Simulation summary

Crystal, Symmetry, Case, Theory, Result, lab value
LaSb₅O₁₂, "R3̄m, no. 166", +1.2% biaxial strain in the (0001) plane, DFT (PBEsol), a-axis length 7.408 Å; c-axis lattice parameter 16.37 Å; density 6.018 g/cm^3; average distance from each atom to its closest neighbor 2.035 Å; minimum distance from O to its nearest neighbors 1.989 Å; distance from O to its farthest first-shell neighbor 2.008 Å, "unstrained LaSb5O12 (R-3m): a = 7.271, c = 16.467 Å (single crystal, 295 K, single-crystal XRD)"
LaLuAl2O6, I-42m, +1% uniaxial strain along [110], DFT (PBE), a-axis length 5.326 Å; c-axis lattice parameter 7.556 Å; density 7.186 g/cm^3; average distance from each atom to its closest neighbor 2.007 Å; minimum distance from La to its nearest neighbors 2.488 Å; distance from La to its farthest first-shell neighbor 2.915 Å, -
AlBNP, P-6m2, +2% uniaxial strain along [11-20], PBE+D3(BJ), a-axis length 3.156 Å; c-axis lattice parameter 6.519 Å; density 2.411 g/cm^3; average distance from each atom to its closest neighbor 1.827 Å; minimum distance from B to its nearest neighbors 1.824 Å; distance from B to its farthest first-shell neighbor 1.841 Å, -
Zr2TiO6, Immm, -, DFT (PBEsol), a-axis length 3.542 Å; b lattice parameter 4.980 Å; c-axis lattice parameter 10.50 Å; density 5.854 g/cm^3; average distance from each atom to its closest neighbor 2.116 Å, -
OsK₂Cl₄Br₂, "Imm2, no. 44", at 0.5 GPa, DFT (PBEsol), a-axis length 6.981 Å; b lattice parameter 9.686 Å; c-axis lattice parameter 6.931 Å; density 4.039 g/cm^3; average distance from each atom to its closest neighbor 2.605 Å; minimum distance from Os to its nearest neighbors 2.320 Å, -
NiFeV₆, "Pm3̄, no. 200", -, DFT (PBE), a-axis length 4.656 Å; density 6.911 g/cm^3; average distance from each atom to its closest neighbor 2.381 Å, -
VS, "Pnma, no. 62", -, DFT (PBE), a-axis length 5.836 Å; b lattice parameter 3.209 Å; c-axis lattice parameter 5.796 Å; density 5.079 g/cm^3; average distance from each atom to its closest neighbor 2.329 Å, "a = 5.854, b = 3.31, c = 5.825 Å (diffraction, on the paper's own axes); VS (phase not stated): density 4.89 g/cm³"
GeBi2S2Te2, Imm2, -, DFT (PBE), a-axis length 5.764 Å; b lattice parameter 6.171 Å; c-axis lattice parameter 12.22 Å; density 6.188 g/cm^3; average distance from each atom to its closest neighbor 2.676 Å; minimum distance from S to its nearest neighbors 2.303 Å, -
wurtzite SiC, -, -1.5% uniaxial strain along [0001], r2SCAN meta-GGA, a-axis length 3.078 Å; c-axis lattice parameter 4.971 Å; density 3.264 g/cm^3; average distance from each atom to its closest neighbor 1.877 Å; minimum distance from Si to its nearest neighbors 1.877 Å; distance from Si to its farthest first-shell neighbor 1.879 Å, "unstrained SiC (2H wurtzite, P63mc): density 3.2 g/cm³ (single crystal, X-ray density, X-ray diffraction); unstrained SiC (α, wurtzite, P63mc): a = 3.081, c = 5.039 Å"
CoNaAs₃O₉, "Cc, no. 9", -, PBE+U, a-axis length 11.68 Å; b lattice parameter 7.078 Å; c-axis lattice parameter 10.28 Å; β angle of the conventional unit cell 92.50 degrees, -
ordered Sn₀.₂₅Ge₀.₇₅Se, "Pm, no. 6", -1.2% uniaxial strain along [010], rev-vdW-DF2, a-axis length 4.466 Å; b lattice parameter 3.916 Å; c-axis lattice parameter 11.20 Å; density 5.533 g/cm^3; average distance from each atom to its closest neighbor 2.614 Å; minimum distance from Ge to its nearest neighbors 2.567 Å, -
InGa2P3, I-4m2, -, DFT (PBEsol), a-axis length 3.940 Å; c-axis lattice parameter 16.82 Å; density 4.416 g/cm^3; average distance from each atom to its closest neighbor 2.394 Å; minimum distance from In to its nearest neighbors 2.513 Å; distance from In to its farthest first-shell neighbor 2.513 Å, -
V₄SrCs₂O₁₂, "P4/mmm, no. 123", at 1.5 GPa, DFT (PBEsol), a-axis length 7.839 Å; c-axis lattice parameter 5.520 Å; density 3.667 g/cm^3; average distance from each atom to its closest neighbor 1.883 Å; minimum distance from V to its nearest neighbors 1.645 Å; distance from V to its farthest first-shell neighbor 1.785 Å, "V4SrCs2O12 (P4/mmm) at ambient pressure: a = 7.918, c = 5.578 Å (diffraction)"
rock-salt ScSe, -, +1.6% uniaxial strain along [111], DFT (PBE), a-axis length 5.489 Å; density 4.980 g/cm^3; average distance from each atom to its closest neighbor 2.744 Å; minimum distance from Se to its nearest neighbors 2.744 Å; distance from Se to its farthest first-shell neighbor 2.744 Å; mean strain normal to the load axis -0.588 %, "unstrained ScSe (NaCl type, Fm-3m): a = 5.398 Å (298 K)"
Nb₂O₅, "P2₁/m, no. 11", +1.2% uniaxial strain along [100], PBE+D3(BJ), a-axis length 6.767 Å; b lattice parameter 3.797 Å; c-axis lattice parameter 7.011 Å; density 4.901 g/cm^3; average distance from each atom to its closest neighbor 1.845 Å; minimum distance from O to its nearest neighbors 1.718 Å, unstrained Nb2O5 (phase not stated): density 4.55 g/cm³
Ru₃Cr₂NbB₃, "Pmma, no. 51", -, DFT (PBE), a-axis length 10.67 Å; b lattice parameter 2.961 Å; c-axis lattice parameter 6.306 Å, -
TiPO₄, "Cmcm, no. 63", -, DFT (PBEsol), a-axis length 5.482 Å; b lattice parameter 8.033 Å; c-axis lattice parameter 5.821 Å; density 3.701 g/cm^3; average distance from each atom to its closest neighbor 1.620 Å; minimum distance from O to its nearest neighbors 1.534 Å, "a = 5.298, b = 7.911, c = 6.347 Å (diffraction, on the paper's own axes)"
ordered Hf₀.₅Zr₀.₅Se₂, "I4̄m2, no. 119", +2.25% biaxial strain in the (001) plane, DFT (PBEsol), a-axis length 5.387 Å; c-axis lattice parameter 10.79 Å; density 6.211 g/cm^3; average distance from each atom to its closest neighbor 2.627 Å; minimum distance from Hf to its nearest neighbors 2.613 Å; distance from Hf to its farthest first-shell neighbor 2.694 Å, -
Ag2PbO2, C2/c, -3% biaxial strain in the (001) plane, r2SCAN meta-GGA, a-axis length 8.414 Å; b lattice parameter 8.634 Å; c-axis lattice parameter 6.059 Å; density 8.796 g/cm^3; average distance from each atom to its closest neighbor 2.124 Å; minimum distance from Ag to its nearest neighbors 2.095 Å, "Ag2PbO2 (C2/c): b = 8.704 Å (crystal structure refinement, on the paper's own axes)"
CrNiSi, Pnma, -, DFT (PBE), a-axis length 5.803 Å; b lattice parameter 3.627 Å; c-axis lattice parameter 6.886 Å, "a = 5.667, b = 3.613, c = 6.887 Å (powder, Guinier X-ray diffraction, on the paper's own axes)"
LiAgAu2I8, P-1, -, PBE+D3(BJ), a-axis length 4.317 Å; b lattice parameter 7.113 Å; c-axis lattice parameter 12.62 Å; density 6.542 g/cm^3; average distance from each atom to its closest neighbor 2.715 Å, -
NiAs-type MoN, "P6₃/mmc, no. 194", -, DFT (PBEsol), a-axis length 2.833 Å; c-axis lattice parameter 5.640 Å; density 9.317 g/cm^3; average distance from each atom to its closest neighbor 2.159 Å; minimum distance from N to its nearest neighbors 2.159 Å; distance from N to its farthest first-shell neighbor 2.159 Å, MoN (hexagonal): density 9.18 g/cm³ (theoretical density)
Pt₃Fe₃ScP₄, "Amm2, no. 38", spins ferromagnetic, DFT (PBE), a-axis length 3.609 Å; b lattice parameter 7.054 Å; c-axis lattice parameter 11.66 Å; density 10.31 g/cm^3; average distance from each atom to its closest neighbor 2.306 Å, -
gamma-TiH, "P4₂/mmc, no. 131", -, DFT (PBEsol), a-axis length 2.911 Å; c-axis lattice parameter 4.563 Å; density 4.199 g/cm^3; average distance from each atom to its closest neighbor 1.849 Å, -